Computed values

| Formula | System | Theory | Reciprocal of the direction-averaged inverse hole effective mass [m0] | expt. |
|---|---|---|---|---|
| 2H-WSe2 | +0.75% (0001) biaxial strain | r2SCAN meta-GGA | 0.799 | WSe2 (1H monolayer, P63/mmc): hole mass = 0.4 m_e (monolayer, doped, scanning SET compressibility) |